Calculated properties

With PBEsol, we obtain for trigonal tin lead silicide Sn4Pb9Si3 (space group #156) a formation energy of 0.3 eV per atom.
With r²SCAN, we obtain for orthorhombic ordered Ge0.9Sn0.1 (space group #44) (remark: doubtful: it includes the strain energy of another functional's geometry) a formation energy of 0.0 eV per atom.
Calculations on monoclinic titanium aluminum nitride Ti6AlN7 (space group #12) with SevenNet-0 (machine-learned potential) yield a formation energy of -1.7 eV per atom.
With PBEsol, we obtain for rock-salt mercuric telluride (space group #225) (initialized in the P3121 phase) (remark: doubtful: the cell's symmetry or starting geometry may have kept it from a lower structure) a formation energy of -0.1 eV per atom. Experiment gives HgTe (F-43m) a formation enthalpy of -33.9 kJ/mol (298 K).
With MACE-MPA-0 (machine-learned potential), we obtain for monoclinic lutetium indium oxide LuIn3O6 (space group #8) a formation energy of -2.2 eV per atom.
Calculations on cubic Cu2NiSn intermetallic (space group #225) with rSCAN (remark: doubtful: it includes the strain energy of another functional's geometry) yield a formation energy of 0.1 eV per atom. Experimentally, Cu2NiSn (alloy, Fm-3m) has a formation enthalpy of -56.39 kJ/mol (298 K, tin solution drop calorimetry).
With WC, we obtain for tetragonal hafnium tin oxide HfSnO4 (space group #123) a formation energy of -2.5 eV per atom.
Calculations on cubic ruthenium nickel silicide RuNiSi (space group #216) with r²SCAN yield a formation energy of 0.0 eV per atom.